First-principles data

Q: What does GGA-PBE give for Fe2OS (R-3m) (lattice parameters set to Co2OS values) (remark: doubtful)?
A: The density of states N(E) averaged over approximately EF ± 0.2 eV is 0.507 states/eV per atom.

Task: estimate the GGA-PBE result for In2Ni4MnSc (R-3m) (biaxially strained by -1.5% in the (0001) plane).
Answer: density of states N(E) averaged over approximately EF ± 0.2 eV 0.596 states/eV per atom, near-EF spin polarization -21.48 %, largest single-site spin moment (m_max) 3.558 μB, energy difference ΔE with respect to the unstrained lattice 5.311 meV atom⁻¹ and mean in-plane normal stress in the tension-positive convention -3.932 GPa

Task: estimate the LAK result for rock-salt CrN (Fm-3m) (remark: not the ground state).
Answer: density of states N(E) averaged over approximately EF ± 0.2 eV 0.393 states/eV per atom, near-EF spin polarization 74.61 % and largest single-site spin moment (m_max) 2.788 μB
Measurements on it find an ordered moment of 2.4 μB (for Cr, in the orthorhombic phase below the Néel point, by neutron diffraction).

Q: What does GGA-PBE give for Nb2CO (P-6m2) (under +3% shear between [11-20] and [1-100])?
A: The density of states N(E) averaged over approximately EF ± 0.2 eV is 0.114 states/eV per atom, the energy difference ΔE with respect to the unstrained lattice is 4.490 meV atom⁻¹ and the shearing stress is 4.384 GPa.

Q: What does SCAN give for dipalladium silicide (P6_3/mmc) (at 6 GPa)?
A: The density of states N(E) averaged over approximately EF ± 0.2 eV is 0.417 states/eV per atom.

Q: What does GGA-PBEsol give for aluminium arsenide (P6_3/mmc)?
A: The density of states N(E) averaged over approximately EF ± 0.2 eV is 0.258 states/eV per atom and the ⟨vF⟩ is 4.603 10⁵ m/s.

Task: estimate the r²SCAN result for InAu3 (P-3m1).
Answer: density of states N(E) averaged over approximately EF ± 0.2 eV 0.325 states/eV per atom

Q: What does r²SCAN give for SnCdSeTe (R3m)?
A: The density of states N(E) averaged over approximately EF ± 0.2 eV is 0.074 states/eV per atom.

Task: estimate the GGA-PBEsol result for In4PO4I (C2/m) (uniaxial strain ε = +2% along [100]).
Answer: density of states N(E) averaged over approximately EF ± 0.2 eV 0.337 states/eV per atom, energy difference ΔE with respect to the unstrained lattice 1.468 meV atom⁻¹ and uniaxial tensile stress (negative in compression) 1.236 GPa

Task: estimate the GGA-PBEsol result for TaTiC2 (Pmmn) (+2.4% [100] uniaxial strain, lateral dimensions fixed).
Answer: density of states N(E) averaged over approximately EF ± 0.2 eV 0.301 states/eV per atom, energy difference ΔE with respect to the unstrained lattice 10.87 meV atom⁻¹ and uniaxial tensile stress (negative in compression) 13.37 GPa

Q: What does GGA-PBEsol give for AlAuTe2 (P3m1)?
A: The density of states N(E) averaged over approximately EF ± 0.2 eV is 0.272 states/eV per atom and the ⟨vF⟩ is 3.324 10⁵ m/s.

Task: estimate the GGA-PBE result for Mo2W (P-3m1).
Answer: density of states N(E) averaged over approximately EF ± 0.2 eV 0.819 states/eV per atom

Task: estimate the GGA-PBE result for ZnMnPI (P3m1) (remark: not the ground state).
Answer: density of states N(E) averaged over approximately EF ± 0.2 eV 0.241 states/eV per atom, ⟨vF⟩ 2.619 10⁵ m/s, near-EF spin polarization -31.00 % and largest single-site spin moment (m_max) 4.208 μB

Q: What does GGA-PBEsol give for V2O3 (R-3m) (+1.6% biaxial strain in the (0001) plane)?
A: The density of states N(E) averaged over approximately EF ± 0.2 eV is 0.417 states/eV per atom, the energy difference ΔE with respect to the unstrained lattice is 8.883 meV atom⁻¹ and the mean in-plane normal stress in the tension-positive convention is 4.998 GPa.

Q: What does GGA-PBE give for Hg2PF (R3m)?
A: The density of states N(E) averaged over approximately EF ± 0.2 eV is 0.219 states/eV per atom and the ⟨vF⟩ is 4.831 10⁵ m/s.

Q: What does r²SCAN give for PdCo3GeSi3 (R3)?
A: The density of states N(E) averaged over approximately EF ± 0.2 eV is 0.426 states/eV per atom.

Task: estimate the GGA-PBE result for PtRu3GeSi3 (Pm) (on the lattice of PtNi3GeSi3).
Answer: density of states N(E) averaged over approximately EF ± 0.2 eV 0.617 states/eV per atom

Q: What does GFN1-xTB (tight binding) give for Ge2Si2C (R3m) (ε_biax = -3% in the (0001) plane, all other strains zero)?
A: The density of states N(E) averaged over approximately EF ± 0.2 eV is 0.198 states/eV per atom, the energy difference ΔE with respect to the unstrained lattice is 22.81 meV atom⁻¹ and the mean in-plane normal stress in the tension-positive convention is -6.906 GPa.

Task: estimate the GGA-PBE result for beta-lithium aluminide.
Answer: density of states N(E) averaged over approximately EF ± 0.2 eV 0.177 states/eV per atom and ⟨vF⟩ 5.507 10⁵ m/s

Q: What does rSCAN give for a 2D sheet of GeIn2S2Te2 (lattice parameters set to GeBi2S2Te2 values)?
A: The density of states N(E) averaged over approximately EF ± 0.2 eV is 0.242 states/eV per atom.

Q: What does r²SCAN give for ScNbH2 (Pmmm) (+0.8% uniaxial strain along [100])?
A: The density of states N(E) averaged over approximately EF ± 0.2 eV is 0.386 states/eV per atom, the energy difference ΔE with respect to the unstrained lattice is 0.480 meV atom⁻¹ and the uniaxial tensile stress (negative in compression) is 1.740 GPa.

Q: What does GGA-PBE give for hafnium(III) nitride (F-43m) (biaxially strained by -2.4% in the (001) plane)?
A: The density of states N(E) averaged over approximately EF ± 0.2 eV is 0.318 states/eV per atom, the ⟨vF⟩ is 7.455 10⁵ m/s, the energy difference ΔE with respect to the unstrained lattice is 16.58 meV atom⁻¹ and the mean in-plane normal stress in the tension-positive convention is -7.660 GPa.

Task: estimate the GGA-PBE result for Mg2Pb (Fm-3m) (-3% uniaxial strain along [001]).
Answer: density of states N(E) averaged over approximately EF ± 0.2 eV 0.106 states/eV per atom, energy difference ΔE with respect to the unstrained lattice 3.501 meV atom⁻¹ and uniaxial tensile stress (negative in compression) -1.350 GPa

Q: What does GGA-PBE give for WC-type niobium(III) nitride?
A: The density of states N(E) averaged over approximately EF ± 0.2 eV is 0.114 states/eV per atom and the ΔE relative to P63/mmc (form 1) is -189.8 meV atom⁻¹.

Q: What does PW91 give for Pb5C4Ge (R3m) (at 2 GPa)?
A: The density of states N(E) averaged over approximately EF ± 0.2 eV is 0.189 states/eV per atom.

Q: What does r2SCAN+rVV10 give for Al5Ni3CoRu (Amm2)?
A: The density of states N(E) averaged over approximately EF ± 0.2 eV is 0.309 states/eV per atom, the near-EF spin polarization is -1.18 % and the largest single-site spin moment (m_max) is 1.114 μB.

Q: What does GGA-PBE give for ZnAg3 (Pm-3m) (lattice parameters set to Hg3Zn values)?
A: The density of states N(E) averaged over approximately EF ± 0.2 eV is 0.308 states/eV per atom.

Task: estimate the revPBE result for Ti3Zr2 (R-3m).
Answer: density of states N(E) averaged over approximately EF ± 0.2 eV 1.869 states/eV per atom

Q: What does GGA-PBE give for Hg5S2SeTe2 (I4mm)?
A: The density of states N(E) averaged over approximately EF ± 0.2 eV is 0.490 states/eV per atom.

Task: estimate the optB88-vdW result for C15 Pt2Na (Fd-3m) (remark: doubtful).
Answer: density of states N(E) averaged over approximately EF ± 0.2 eV 0.415 states/eV per atom

Task: estimate the LDA result for SiPt (I-4m2).
Answer: density of states N(E) averaged over approximately EF ± 0.2 eV 0.463 states/eV per atom

Q: What does PBE+rVV10L give for 1T-rhodium ditelluride (P-3m1) (biaxially strained by +2.4% in the (0001) plane)?
A: The density of states N(E) averaged over approximately EF ± 0.2 eV is 0.575 states/eV per atom, the ⟨vF⟩ is 6.106 10⁵ m/s, the energy difference ΔE with respect to the unstrained lattice is 10.08 meV atom⁻¹ and the mean in-plane normal stress in the tension-positive convention is 2.656 GPa.